hexagonal LaIr3Si2 (P6/mmm, #191) by GGA-PBEsol → formation energy -0.93 eV atom⁻¹
orthorhombic ScHf2V (Pmm2, #25) by GGA-PBEsol → mean density of states in a window of roughly ±0.2 eV centred on EF 1.125 states/eV per atom, average vF 2.227 10⁵ m/s, degree of spin polarisation around EF 22.48 %, maximum atom-resolved spin moment 1.099 Bohr magnetons
tetragonal SrHfO3 (strontium hafnate) (P4/mbm, #127) by GGA-PBE → calculated band gap 3.70 eV [measured: SrHfO3 (cubic perovskite, Pm-3m): band gap = 6.1 eV]
GaAlO3 (R3m), -2% biaxial strain in the (0001) plane by GGA-PBEsol → effective mass of electrons 0.35 m0
zinc-blende scandium nitride by PET-MAD-S 1.6+D3(BJ) (machine-learned potential) → volume per atom 14.3 Å3/atom [measured: ScN (Fm-3m): volume = 11.39 Å³/atom (diffraction)]
trigonal Li2CuN (P3m1, #156) by PET-MAD-S 1.6 (machine-learned potential) (remark: without LO-TO splitting) → highest optical phonon frequency at Γ 726 cm⁻¹
tetragonal MgZnO2 (P-4m2, #115), +1.2% biaxial strain in the (100) plane by PET-MAD-S 1.6+D3(BJ) (machine-learned potential) → volume per atom 11.8 Å3/atom
Nb3Ta3Al2 (R32) by GGA-PBEsol → volumetric mass density 10.66 g/cm³, mean nearest-neighbor separation 2.647 Å, average distance from the Ta site to its 14 nearest neighbors 2.989 Å
omega-Ta (P6/mmm) by r²SCAN (remark: doubtful: the average over energy may be far from the value at the Fermi level itself, and can even change the other way) → mean density of states in a window of roughly ±0.2 eV centred on EF 0.977 states/eV per atom
cubic potassium antimonide, at 2 GPa by r²SCAN (remark: doubtful) → harmonic mean of the directional hole effective masses 1.026 m0
TlCuO (Cmcm) by rSCAN → effective mass of electrons 0.15 m0
wurtzite mercury sulfide by Stillinger-Weber (force field) → lowest zone-centre optic mode frequency (negative when imaginary) 54.82 cm⁻¹